According to HSE, gallium antimonide has a calculated E_gap of 0.82 eV. In experiments on it, the band gap is 0.67 eV (298 K). At the mBEEF level, tetragonal MgCdS2 (magnesium cadmium sulfide) [P-4m2, #115] shows a calculated E_gap of 2.96 eV. At the HSE level, monoclinic HgCPN [P21/m, #11] shows a calculated E_gap of 3.20 eV. At the rSCAN level, L12 TiRh3 shows a calculated E_gap of 0.00 eV. In experiments on it, the band gap is 0 eV (a metal, no gap). At the HISS level, V2O5 [P-1] (at 3 GPa) shows a calculated E_gap of 4.19 eV. Experiment gives V2O5 (Pmmn) at ambient pressure a band gap of 2.3 eV. At the HSE level, BaMgGa [P4/nmm] shows a calculated E_gap of 0.00 eV. At the HSE level, In3GaP3As [Cm] shows a calculated E_gap of 1.15 eV. At the GFN1-xTB (tight binding) level, trigonal ZrPt2SSe5 [P3m1, #156] (+2.25% uniaxial strain parallel to [0001]) (remark: doubtful: it relaxed to a cell whose proportions differ from the given one's by over 8%) shows a calculated E_gap of 0.00 eV. According to HISS, cubic Bi12SnO20 (bismuth tin oxide) [I23, #197] (-3.6% uniaxial strain parallel to [111]) has a calculated E_gap of 4.16 eV. Experiment gives unstrained Bi12SnO20 (I23) a band gap of 2.86 eV (powder, 295 K, diffuse reflectance). At the RS-DDH level, rhombohedral strontium titanate [R-3, #148] shows a calculated E_gap of 6.02 eV. In experiments on SrTiO3 (cubic perovskite, Pm-3m), the band gap is 3.3 eV (indirect, approximate). According to GLLB-SC, InPS4 [I-4] (+1.5% uniaxial strain along [001], other dimensions held) has a calculated E_gap of 4.14 eV. Measurements on unstrained InPS4 (I-4) find a band gap of 3.44 eV. According to HISS, cubic PtGaGe (platinum gallium germanide) [F-43m, #216] (with the lattice vectors of CoGaGe) has a calculated E_gap of 0.00 eV.